DFT results

## Fe$_{3}$Ir$_{2}$PdNi$_{6}$ [#25], biaxial ε$_{∥}$ = -1.2%, (001) plane
SevenNet-l3i5 (machine-learned potential) results
cell volume per atom: 12.1 A^3/atom

## NpN [Fm-3m]
r²SCAN results
remark: doubtful
cell volume per atom: 15.3 A^3/atom

## Ag4SiGeS6 [P1], +2% uniaxial strain along [100]
MACE-MPA-0 (machine-learned potential) results
cell volume per atom: 22.5 A^3/atom

## post-aragonite CaCO$_{3}$, at 4 GPa
PET-MAD-S 1.6 (machine-learned potential) results
cell volume per atom: 10.0 A^3/atom
measured: CaCO3 (R-3c) at ambient pressure: volume 12.14 Å³/atom (diffraction)